Computed values

## chalcopyrite ZnSnAs2 (I-42d), at 6 GPa
PBEsol results
mean atomic volume: 23.1 Å3/atom
observed: ZnSnAs2 (I-42d) at ambient pressure: volume = 25.04 Å³/atom (diffraction)

## GeO4Zr (Pmn2_1, orthorhombic)
CHGNet 0.3.0 (machine-learned potential) results
mean atomic volume: 11.5 Å3/atom
observed: GeO4Zr (I41/a): volume = 10.41 Å³/atom (diffraction)

## AlLa2O6Sc (P4/mmm, tetragonal), external pressure of 3 GPa
PET-OMAD-S (machine-learned potential) results
mean atomic volume: 12.0 Å3/atom

## CdO2Zn (P3m1, trigonal)
r2SCAN results
mean atomic volume: 14.1 Å3/atom

## C2HfN3Nb4 (R3m, rhombohedral)
PBE results
mean atomic volume: 11.3 Å3/atom

## HfO10Zr4 (R-3m, rhombohedral)
PBEsol results
mean atomic volume: 10.9 Å3/atom

## Cu2Ir (I4/mmm, tetragonal), (110)-plane biaxial strain: -1.5%
AM05 results
mean atomic volume: 12.2 Å3/atom

## BiI3 (P-3, trigonal), (0001)-plane biaxial strain: +3.6%
PET-OMAD-S+D3(BJ) (machine-learned potential) results
mean atomic volume: 42.8 Å3/atom
observed: unstrained BiI3 (P-3): volume = 41.94 Å³/atom (diffraction)

## Ge3N8Si2Sn (Pm, monoclinic)
PBE results
mean atomic volume: 12.6 Å3/atom

## HfTi3O8 (C2/m), -1.5% uniaxial strain along [001]
r2SCAN results
mean atomic volume: 10.9 Å3/atom

## Cd3S2Se2Zn (P3m1, trigonal)
Stillinger-Weber (force field) results
mean atomic volume: 24.9 Å3/atom

## MoSe4Ti (P-6m2, hexagonal), external pressure of 6 GPa
GFN1-xTB (tight binding) results
mean atomic volume: 18.0 Å3/atom

## MoW3 (P2/m, monoclinic), uniaxial [100] strain of +1.5%
SevenNet-l3i5 (machine-learned potential) results
mean atomic volume: 16.2 Å3/atom

## SbScSeTe2 (R3m, rhombohedral)
PBE+D3(BJ) results
mean atomic volume: 27.7 Å3/atom

## BiVN2F2 (Cmmm)
LDA results
mean atomic volume: 13.2 Å3/atom

## CuGeMg2O4 (Cm, monoclinic)
PBE results
mean atomic volume: 10.7 Å3/atom

## V2WTa (Fm-3m)
PBEsol results
mean atomic volume: 14.7 Å3/atom

## MgCu3S4 (P4mm)
rev-vdW-DF2 results
mean atomic volume: 18.2 Å3/atom

## AlB3N4 (P-43m, cubic), uniaxial [111] strain of +3%
GFN1-xTB (tight binding) results
mean atomic volume: 7.4 Å3/atom

## As3BiFe4Li4 (P4mm, tetragonal), uniaxial [001] strain of -0.8%
MACE-MPA-0 (machine-learned potential) results
mean atomic volume: 15.5 Å3/atom

## HgInPt (P3m1, trigonal), (0001)-plane biaxial strain: -3.6%
CHGNet 0.3.0 (machine-learned potential) results
mean atomic volume: 22.5 Å3/atom

## BiMgSbY (P4/nmm, tetragonal)
PBE results
mean atomic volume: 27.2 Å3/atom

## AuGaSSe (R3m)
PBE results
mean atomic volume: 19.3 Å3/atom

## CSn (P6_3mc, hexagonal)
PET-OMAD-S (machine-learned potential) results
mean atomic volume: 15.9 Å3/atom

## SSe2Zn3 (P3m1, trigonal)
Stillinger-Weber (force field) results
mean atomic volume: 21.9 Å3/atom

## wurtzite AlSb (P6_3mc, hexagonal), (10-10)-plane biaxial strain: -1.5%
LDA results
mean atomic volume: 27.8 Å3/atom
observed: unstrained AlSb (F-43m): volume = 28.86 Å³/atom (diffraction)

## O3PbTi (P4mm, tetragonal), (100)-plane biaxial strain: +3.6%
LDA results
mean atomic volume: 12.6 Å3/atom
observed: unstrained O3PbTi (P4mm): volume = 12.62 Å³/atom (298 K, diffraction)

## BiMg14Si (Amm2, orthorhombic)
SevenNet-l3i5 (machine-learned potential) results
mean atomic volume: 22.9 Å3/atom

## NaCl-type BaTe, uniaxial [001] strain of +2.4%
LDA results
mean atomic volume: 41.4 Å3/atom
observed: unstrained BaTe (Fm-3m): volume = 42.62 Å³/atom (diffraction)

## In3Pd (Pm-3m, cubic)
PBEsol results
mean atomic volume: 20.5 Å3/atom

## CoMoNbRu (Pmmm, orthorhombic)
PBEsol results
mean atomic volume: 14.0 Å3/atom

## Os2Si3 (Pbcn, orthorhombic), (001)-plane biaxial strain: +3%
PET-MAD-S 1.6 (machine-learned potential) results
mean atomic volume: 14.7 Å3/atom
observed: unstrained Os2Si3 (Pbcn): volume = 13.74 Å³/atom (diffraction)